Simulation summary

According to PBEsol, NaNCO (R3m) (ε<sub>biax</sub> = -1% in the (0001) plane) has a V/N of 14.1 A^3/atom. Measurements on unstrained NaNCO (R3m) find a volume of 13.93 Å³/atom (diffraction).
According to PET-OMat-S (machine-learned potential), cubic SrF<sub>2</sub> (-3.6% biaxial strain parallel to (001), zero out-of-plane strain) has a total energy per atom referenced to zero strain of 22.56 meV per atom and a mean in-plane normal stress in the tension-positive convention of -6.530 GPa.
At the PBEsol level, cubic LaH<sub>2</sub> (ε<sub>biax</sub> = +1% in the (001) plane) shows a basal-plane resistivity scaling figure of merit (ρ<sub>0λ</sub>) of 17.18 10⁻¹⁶ Ω m², a ρ<sub>0λ</sub> along c of 16.37 10⁻¹⁶ Ω m², a total energy per atom referenced to zero strain of 0.791 meV per atom and a mean in-plane normal stress in the tension-positive convention of 0.858 GPa.
According to PBE, α-TiAu has a DOS near E<sub>F</sub> (about ±0.2 eV) of 0.545 states/eV per atom and an avg. Fermi velocity v<sub>F</sub> of 4.121 10⁵ m/s.